{"formula": "BaCa2S3", "sg": "P-3m1", "xc": "PBEsol", "cell volume per atom [Å^3/atom]": 25.4}
{"formula": "Ga3Al3AsP2Sb3", "sg": "P31m", "xc": "PBE+D3(BJ)", "cell volume per atom [Å^3/atom]": 24.8}
{"formula": "In2PN", "sg": "P-4m2", "xc": "PBEsol", "cell volume per atom [Å^3/atom]": 20.0}
{"formula": "silicon(IV) oxide (SiO2)", "sg": "P21", "xc": "non-SCC DFTB (tight binding)", "cell volume per atom [Å^3/atom]": 13.9, "experimental value": "SiO2 (P3221): volume 12.55 Å³/atom (diffraction)"}
{"formula": "NiSeS", "sg": "P21/c", "xc": "PBEsol", "cell volume per atom [Å^3/atom]": 15.5}
{"formula": "In2AlAs2Sb", "sg": "Imm2", "xc": "PBEsol", "cell volume per atom [Å^3/atom]": 28.4}
{"formula": "CdZn3S2Se2", "sg": "Cmm2", "xc": "PBEsol", "cell volume per atom [Å^3/atom]": 22.1}
{"formula": "chalcopyrite magnesium silicon nitride", "sg": "I-42d", "xc": "r2SCAN+SOC", "cell volume per atom [Å^3/atom]": 10.6}
{"formula": "RuRh", "sg": "C2/m", "xc": "r2SCAN", "cell volume per atom [Å^3/atom]": 13.7}
{"formula": "Mg2SeS", "sg": "P4/mmm", "xc": "r2SCAN+D3(BJ)-ATM", "cell volume per atom [Å^3/atom]": 18.8}
{"formula": "Sn2SbCl", "sg": "R-3m", "xc": "PBE", "cell volume per atom [Å^3/atom]": 30.7}
{"formula": "Al2AsSb", "sg": "P3m1", "xc": "r2SCAN", "cell volume per atom [Å^3/atom]": 26.1}